Simulation summary

* La2GeTe4 (C2/m, #12), (100) facet: r2SCAN+rVV10 ionization potential 5.4 eV
* Co4Fe3 (I4/mmm, #139), (110) facet: r2SCAN meta-GGA work function 4.9 eV
* AgY5Te4 (I4/m, #87): r2SCAN+rVV10 density 6.19 g/cm³, energy above competing phases 21 meV/atom, cohesive energy 4.80 eV/atom, states at Fermi level 0.33 per eV per atom
* GaHf4C3 (P63/mmc, #194): r2SCAN meta-GGA volume 14 Å³/atom
* rhombohedral GeTe: r2SCAN+rVV10 formation energy 0.0 eV/atom [observed: formation enthalpy -33.5 kJ/mol]
* half-Heusler SnPdZr: HSE06 hybrid DFT computed least direct gap 1.46 eV
* LuOBr (P4/nmm, #129): G0W0 with spin-orbit coupling computed band gap 6.4 eV
* MoZrGe (Pnma, #62): r2SCAN meta-GGA resistivity at 300 K of a square wire 8 nm wide in r2SCAN, with any correction for spin-orbit coupling 55.0 μΩ cm, Drude lifetime of the electrons at 300 K 13.8 fs, phonon-limited resistivity at 77 K by Ziman's formula in r2SCAN, with any correction for spin-orbit coupling 5.10 μΩ cm, plasma energy in r2SCAN 2.99 eV, rise of the phonon-limited resistivity with temperature at 300 K in r2SCAN, with any correction for spin-orbit coupling 0.372 % per K, ratio of the highest to the lowest resistivity by direction in r2SCAN, with any correction for spin-orbit coupling 1.68
* ZnMgS2 (Pna21, #33): at 0 K, r2SCAN largest clamped Pockels coefficient r 0.42 pm/V, largest clamped n³r over the permittivity along the field 0.53 pm/V, clamped n³r in the best direction 4.0 pm/V
* ScBiTeO6 (P-31c, #163): HSE06 hybrid DFT computed band gap 3.5 eV
* CrAl3O6 (R3, #146): r2SCAN+U (remark: without scattering by spins) lattice thermal conductivity along a at 300 K by the Boltzmann equation in r2SCAN+U 28.56 W/(m K), lattice thermal conductivity along b at 300 K by the Boltzmann equation in r2SCAN+U 28.56 W/(m K), lattice thermal conductivity along c at 300 K by the Boltzmann equation in r2SCAN+U 29.87 W/(m K), lattice thermal conductivity in its best direction at 300 K by the Boltzmann equation in r2SCAN+U 29.87 W/(m K), mean lattice thermal conductivity with one isotope of each element at 300 K by the Boltzmann equation in r2SCAN+U 29.10 W/(m K)
* CdSiP2 chalcopyrite: G0W0 with spin-orbit coupling computed band gap 2.1 eV [observed: band gap 2.2 eV (chalcopyrite, 298 K)]
* NiSc2S (R-3m, #166): r2SCAN meta-GGA magnetic moment 0.0 μB/atom
* ErAG (Al5Er3O12): r2SCANh, of the electrons alone, at long wavelengths birefringence 0.000, refractive index 1.814 [observed: refractive index 1.857 (garnet, at 589 nm)]
* Bi6Ca5O8Cl12 (Immm, #71): phonons at Γ and the response to a field (r2SCAN+rVV10) static permittivity, as AMSET was given it 18.1, polar phonon's effective energy 28 meV
* Ba5In4Te4S7 (Imm2): derived from AMSET without the carriers' screening of phonons (r2SCAN's bands fitted to HSE06's, with spin-orbit coupling), and from the phonons' Boltzmann equation (r2SCAN) peak figure of merit with holes at 900 K for the lattice scaled from 300 K 0.228
* MnSc2H6 (Fm-3m, #225): Boltzmann equation in r2SCAN (remark: without scattering by electrons or spins; metallic, and in good metals electrons carry most of the heat; the lattice part leaves out scattering by electrons, so may be too high) ratio of the best direction's lattice thermal conductivity to the worst's at 300 K by the Boltzmann equation in r2SCAN 1.00, lattice thermal conductivity in its worst direction at 300 K by the Boltzmann equation in r2SCAN 22.84 W/(m K), mean lattice thermal conductivity at 300 K by the Boltzmann equation in r2SCAN 22.84 W/(m K)
* Ga2K2Sb2O7 (P-3, #147): r2SCAN meta-GGA computed band gap 3.7 eV
* β-AlLi (Fd-3m, #227): r2SCAN meta-GGA magnetic moment 0.0 μB/atom
* stannite ZnCu2GeSe4: r2SCAN meta-GGA free path beyond which half of the heat is carried at 300 K by the Boltzmann equation in r2SCAN 176.9 nm, share of the heat-carrying phonons' scattering that is by four-phonon collisions at 300 K by the Boltzmann equation in r2SCAN 14.8 %
* Gd2S3-type Sc2O3 (Pnma, #62): r2SCAN meta-GGA volume 10 Å³/atom [observed: Sc2O3 (Ia-3): volume 11.89 Å³/atom (296 K, diffraction)]
* theta-Al2O3 (C2/m): HSE06 hybrid DFT computed band gap 6.6 eV [observed: band gap 7.4 eV (θ)]
* Y6FeSb2 (P-62m), (10-10) surface: r2SCAN+rVV10 work function 3.1 eV
* Ti3ZnN2 (P63/mmc, #194): r2SCAN meta-GGA bulk modulus 176 GPa
* HfSBr (R3m, #160): DFT-LDA shear modulus 26 GPa, Young's modulus 65 GPa
* W5Ta2 (R-3m, #166): r2SCAN meta-GGA volume 16 Å³/atom
* SnSe (Pnma, #62): r2SCAN+rVV10 lattice thermal conductivity along a at 300 K by the Boltzmann equation in r2SCAN 0.93 W/(m K), lattice thermal conductivity along c at 300 K by the Boltzmann equation in r2SCAN 1.43 W/(m K), free path beyond which half of the heat is carried at 300 K by the Boltzmann equation in r2SCAN 13.0 nm, mean lattice thermal conductivity with one isotope of each element at 300 K by the Boltzmann equation in r2SCAN 1.79 W/(m K), share of the heat-carrying phonons' scattering that is by four-phonon collisions at 300 K by the Boltzmann equation in r2SCAN 15.7 % [observed: thermal conductivity 0.65 W/(m K) (polycrystal, 300 K, total), thermal conductivity 1.7 W/(m K) (along c, 300 K, PPMS thermal transport option and laser flash)]
* SnCa3Se4 (R-3m, #166), (0001) facet: r2SCAN meta-GGA (remark: may be polar) surface energy 1.6 J/m2
* ScRuSi (Pnma), spin-orbit: if heavy: anisotropic Eliashberg theory in r2SCAN superconducting temperature by anisotropic Eliashberg theory in r2SCAN, with any correction for spin-orbit coupling 4.7 K
* NbZrB2 (Amm2, #38): r2SCAN meta-GGA resistivity at 300 K of a square wire 8 nm wide in r2SCAN, with any correction for spin-orbit coupling 13.5 μΩ cm, Drude lifetime of the electrons at 300 K in r2SCAN, with any correction for spin-orbit coupling 14.8 fs, phonon-limited resistivity at 77 K by Ziman's formula in r2SCAN, with any correction for spin-orbit coupling 1.10 μΩ cm, plasma energy in r2SCAN, with any correction for spin-orbit coupling 4.64 eV, rise of the phonon-limited resistivity with temperature at 300 K in r2SCAN, with any correction for spin-orbit coupling 0.456 % per K, ratio of the highest to the lowest resistivity by direction in r2SCAN, with any correction for spin-orbit coupling 4.04
* Lu2BaTe4 (Pnma, #62): HSE06, on the structure from r2SCAN electronic permittivity in HSE06 7.20
* Ra2MgB2O6 (R-3m, #166): r2SCAN meta-GGA magnetic moment 0.0 μB/atom